First-principles data

Compound, Symmetry, Case, experimental value, Method, Remark, Result
K3BiO3, P213, "-2.25% biaxial strain in the (111) plane, other dimensions held", -, GGA-PBEsol, -, ΔE vs. the undeformed cell 3.635 meV per atom; direction-averaged in-plane stress σ_ip (positive for tension) -1.176 GPa
InNa3Se2, Pmmm, at 0.5 GPa, -, LDA, -, computed E_gap 0.00 eV
InSbAlAs3, Imm2, -, -, GGA-PBEsol, -, enthalpy of formation 0.01 eV/atom
Sr2Fe2OS2F2, I4/mmm, -, -, GGA-PBE, -, magnetic moment 0.87 Bohr magnetons per atom
ZrSiO4, Cmmm, -, "ZrSiO4 (phase not stated): electronic permittivity = 3.8 (from refractive index squared); ZrSiO4 (zircon): refractive index = 1.923 (at 589 nm, birefringent)", LDA, -, lowest q = 0 optical phonon frequency ν_opt (minus sign if imaginary) 128.5 cm-1; mean electronic dielectric constant ε_∞ 4.553; orientationally averaged refractive index in the long-wavelength limit 2.134
Ga3AlN2P2, P3m1, -, -, PET-OMat-S (machine-learned potential), -, lowest q = 0 optical phonon frequency ν_opt (minus sign if imaginary) 62.32 cm-1
rutile GeO2, -, ε_biax = +1.6% in the (001) plane, "unstrained GeO2 (rutile, P42/mnm): band gap = 4.68 eV (10 K, optical absorption)", GW (G₀W₀@PBE), -, computed smallest direct gap 4.002 eV
Janus SnSSe, P3m1, -, -, PBE+D3(BJ), -, unit-cell parameter a 3.748 Å; lattice parameter c 5.897 Å; mass per unit volume 5.316 g cm⁻³; average nearest-neighbour interatomic distance 2.640 Å
LaAl6, Pm-3m, -, -, rSCAN, -, enthalpy of formation 0.45 eV/atom
Hg3Zn5S8, P3m1, -, -, GGA-PBE, -, atomic volume 22.6 Å3/atom
Na2AgSbBr6, Fm-3m, -, -, r²SCAN, -, enthalpy of formation -1.04 eV/atom
MgSiN2, P-6m2, -, -, GGA-PBE, -, atomic volume 10.1 Å3/atom
HfTiO4, I4_1md, -, -, GGA-PBEsol, -, atomic volume 11.3 Å3/atom
MgAg6Cl8, Fm-3m, ε_biax = +1.6% in the (110) plane, -, PBE0@PBE, -, computed E_gap 3.31 eV
MgZn3O4, P3m1, -, "MgZn3O4 (alloy, P63mc): band gap = 3.83 eV (film, optical absorption)", GW (G₀W₀@PBEsol), -, computed E_gap 2.38 eV
MnFePdPt, Pmm2, -, -, LDA, not the ground state, atomic volume 13.2 Å3/atom
LiNbO3, Amm2, -, "LiNbO3 (R3c): smallest direct gap = 4.3 eV (single crystal, 298 K, direct transition)", LDA, -, computed smallest direct gap 3.258 eV
Pd6AlBi, P4/mmm, -0.5% [001] uniaxial strain, -, PET-MAD-S 1.6 (machine-learned potential), -, ΔE vs. the undeformed cell 0.130 meV per atom; applied uniaxial stress (σ > 0 for tension) -0.528 GPa
Gd2Ag2In, P4/mbm, -, -, PBE+U, -, unit-cell parameter a 7.902 Å; lattice parameter c 4.010 Å
VTiSi2, Cmmm, -1.5% [001] uniaxial strain, -, r²SCAN, -, atomic volume 13.5 Å3/atom
ZrNb7N8, Pmmm, -, -, PET-OMAD-S (machine-learned potential), -, lowest q = 0 optical phonon frequency ν_opt (minus sign if imaginary) -265.6 cm-1
WTiO4, Cmmm, -, -, GGA-PBE, -, atomic volume 11.0 Å3/atom
Ga2Al2SbAs3, Amm2, +0.75% [010] uniaxial strain, -, r²SCAN, -, computed E_gap 0.72 eV
In6Se7, P2_1/m, -0.8% [010] uniaxial strain, -, r²SCAN, -, maximum first-shell bond length around selenium 3.158 Å; ⟨ε_⊥⟩ 0.258 %